First-principles data

[HSE06] germanium disulfide (I-42d), +1.2% equibiaxial strain in (110): atomic volume = 25.0 Å^3/atom; vs observed: unstrained GeS2 (I-42d): volume = 22.88 Å³/atom (diffraction)
[rVV10] Sn2ZrS4Se2 (P3m1), +3% uniaxial strain parallel to [11-20]: lowest zone-centre optic mode frequency (negative when imaginary) = 21.09 cm-1
[HSE06] Tl2PdCl3Br (Amm2), +1.6% uniaxial strain along [001], other dimensions held: calculated minimum direct band gap = 2.676 eV
[MACE-MPA-0 (machine-learned potential)] ZnMgLi2H6 (R3): arithmetic mean of the Voigt and Reuss shear moduli = 17.72 GPa, Hill Young's modulus E_H = 46.74 GPa, highest Γ-point phonon frequency of the simulation cell = 1428 cm-1, Poisson's ratio (Voigt–Reuss–Hill average) = 0.319, longitudinal wave velocity of the polycrystalline aggregate = 5.855 km s⁻¹, transverse elastic wave velocity in the polycrystal = 3.020 km s⁻¹